Calculated properties

Calculations on ZrS2 (P-3m1) with vdW-DF-C09 yield a compression modulus of 44 GPa. As measured, ZrS2 (P-3m1) has a bulk modulus of 32.7 GPa (powder, synchrotron XRD without pressure medium). Calculations on Bi3GeSbTe7 (P3m1) ((0001) biaxial strain, ε = -0.75%) with rVV10 yield a lattice constant a of 4.405 angstrom, a lattice parameter c of 24.36 angstrom, a theoretical density of 6.955 g/cm^3, a mean nearest-neighbor separation of 3.102 angstrom, a shortest Ge nearest-neighbour distance of 3.057 angstrom and a longest center-to-vertex distance in the Ge coordination polyhedron of 3.066 angstrom.